At the GFN1-xTB (tight binding) level, Ge3C in P3m1, trigonal shows a density of states within about 0.2 eV of the Fermi level of 0.075 states/eV per atom, a shear modulus (Hill average) of 36.50 GPa, a Young's modulus (Hill average) of 97.01 GPa, an elastic constant C11 of 136.1 GPa, an elastic constant C12 of 76.39 GPa and an elastic constant C13 of 58.55 GPa.
According to LDA, α-NaAlO2 (remark: without LO-TO splitting) has a highest zone-center phonon of 677 cm-1.
At the LDA level, Hf3VN4 in Imm2 shows a density of states within about 0.2 eV of the Fermi level of 0.407 states/eV per atom.
At the PBE level, YSn2TaO6 in P4/mmm, tetragonal (pressurized to 12 GPa) shows a lattice constant a of 4.100 Å, a lattice constant c of 8.197 Å, a density of 7.269 g/cm³, a mean distance to the nearest neighbour of 2.150 Å and a mean distance from the Sn site to its 12 nearest neighbours of 2.909 Å.
As measured, CaTiO3 (perovskite, Pnma) has a longitudinal speed of sound of 8.84 km/s (isotropic aggregate value) and a transverse speed of sound of 5.07 km/s (isotropic aggregate). As measured, unstrained CaTiO3 (Pnma) has a Debye temperature of 750 K (calorimetric, from low-temperature heat capacity). As measured, unstrained CaTiO3 (perovskite, Pnma) has a Poisson's ratio of 0.25. According to optB88-vdW, CaTiO3 in Pm-3m, cubic (in the SrTiO3 lattice) has a Poisson's ratio (Hill average) of 0.239, a longitudinal speed of sound in a polycrystal of 8.650 km/s, a transverse speed of sound in a polycrystal of 5.067 km/s and an elastic Debye temperature of 727.8 K.
According to MACE-MPA-0 (machine-learned potential), La2GaAlO6 in R-3, rhombohedral has a formation energy of -3.1 eV/atom.
At the PET-OMat-S (machine-learned potential) level, Co3RuSi8 in Pmmm, orthorhombic shows a shear modulus (Hill average) of 51.23 GPa and a Young's modulus (Hill average) of 139.3 GPa.
According to PET-OMat-S (machine-learned potential), CoAuCuIn in F-43m, cubic ((110) biaxial strain, ε_∥ = -3.6%, ε_⊥ = 0) has an energy relative to the unstrained cell of 41.44 meV/atom and a mean in-plane stress, positive in tension of -13.62 GPa.
According to PBEsol, ordered HgSe0.8Te0.2 in I-4m2, tetragonal (uniaxial strain ε = +1% along [100]) has an energy relative to the unstrained cell of 0.373 meV/atom and a uniaxial stress, positive in tension of 0.409 GPa.
At the PBE level, LiInSeTe in I212121 (-0.75% biaxial strain in the (001) plane) shows a volume of 30 Å³/atom.
At the r²SCAN level, K2PdCl4 in P4/mmm, tetragonal (remark: doubtful) shows a hole mass (harmonic mean over directions) of 2.688 m_e.
When unstrained KSbS2 (C2/c) is measured, the band gap is 1.67 eV (polycrystal, 300 K, database entry flagged as not calculated). According to HSE06@PBE, KSbS2 in C2/c, monoclinic (sheared by +2.25% between the [001] and [010] axes) has a calculated smallest direct gap of 2.329 eV.
According to LDA, a two-dimensional (2D) nanosheet of ordered Bi2S1.5Te1.5 (uniaxial strain ε_yy = +1%, y in-plane and ⊥ shortest lattice vector) has a hole mass (harmonic mean over directions) of 0.691 m_e.
At the PET-OMAD-S (machine-learned potential) level, CaPtZnGa in R3m, rhombohedral shows a shear modulus (Hill average) of 26.52 GPa, a Young's modulus (Hill average) of 69.94 GPa, an elastic constant C11 of 147.7 GPa, an elastic constant C12 of 92.61 GPa, an elastic constant C13 of 28.73 GPa and an elastic constant C33 of 66.03 GPa.
According to PBE, CuZnF4 in Cmmm, orthorhombic has a largest spin moment on one atom of 0.855 μB.
At the LDA level, MnC2O6 in P21/c (spins alternating (001) planes) (remark: doubtful: it includes the strain energy of another functional's geometry) shows an energy relative to the ferromagnetic start of -24.52 meV per Mn atom.
According to rVV10, AuSb2GaTe5 in P-3m1, trigonal (sheared by +1.5% between the [0001] and [1-100] axes) has a density of states within about 0.4 eV of the Fermi level of 0.481 states/eV per atom, an energy relative to the unstrained cell of 0.297 meV/atom and a shear stress of 0.228 GPa.
At the mBJ level, orthorhombic NaH2N shows a calculated smallest direct gap of 5.097 eV.
According to PBEsol, Ba2HfZrO6 in P4/mmm, tetragonal has a shear modulus (Hill average) of 103.4 GPa, a Young's modulus (Hill average) of 257.6 GPa, an elastic constant C11 of 339.1 GPa, an elastic constant C12 of 83.60 GPa and an elastic constant C13 of 83.59 GPa.
According to PBE, SrSnZr2O6 in Pmm2 has a hole mass (harmonic mean over directions) of 1.671 m_e.
According to SevenNet-l3i5 (machine-learned potential), TaSbO5 in I4mm, tetragonal (pressurized to 20 GPa) has a volume of 16 Å³/atom.
According to SevenNet-l3i5 (machine-learned potential), AuCu2Pt in F-43m, cubic (remark: without LO-TO splitting) has a highest zone-center phonon of 145 cm-1.
At the GW (G0W0@PBE) level, Sb2Se2Te in R-3m, rhombohedral shows a calculated smallest direct gap of 0.312 eV.
At the SevenNet-0 (machine-learned potential) level, NaCrO2 in C2/m shows a volume of 11 Å³/atom.